Calculated properties

Q: What does DFT-PBE give for Hg$_4$STe$_3$ [P$\bar{4}$m2] (remark: without LO-TO splitting)?
A: The top zone-centre optical mode is 196 cm-1.

Q: What does DFT-PBE give for layered CoLiO₂ [R-3m] (+1% uniaxial deformation along [0001]) (remark: without LO-TO splitting)?
A: The top zone-centre optical mode is 566 cm-1.
In experiments on unstrained CoLiO2 (rhombohedral layered, R-3m), the highest zone-centre phonon is 595 cm⁻¹ (Raman spectroscopy).

Task: estimate the DFT-PBEsol result for ScAlN$_2$ [P3m1] (uniaxial ε_[11$\bar{2}$0] = -3.6%, ε$_⊥$ = 0) (remark: without LO-TO splitting).
Answer: top zone-centre optical mode 694 cm-1

Q: What does SevenNet-0 (machine-learned potential) give for GaAlBAs$_3$ [P3m1] (under biaxial strain of +1.6% in the (0001) plane) (remark: without LO-TO splitting)?
A: The top zone-centre optical mode is 538 cm-1.

Task: estimate the PET-OMAD-S (machine-learned potential) result for Pb3Si5 [Amm2] (on the lattice of Sn3Si5) (remark: without LO-TO splitting).
Answer: top zone-centre optical mode 465 cm-1

Task: estimate the GFN1-xTB (tight binding) result for Ge$_3$Si [P$\bar{6}$m2] (+3% uniaxial deformation along [0001]) (remark: without LO-TO splitting).
Answer: top zone-centre optical mode 322 cm-1

Task: estimate the DFT-PBE result for MgTe$_3$ [P$\bar{4}$2$_1$m] (remark: without LO-TO splitting).
Answer: top zone-centre optical mode 229 cm-1

Q: What does PET-MAD-S 1.6+D3(BJ) (machine-learned potential) give for AuInF$_4$ [Cmmm] (remark: without LO-TO splitting)?
A: The top zone-centre optical mode is 528 cm-1.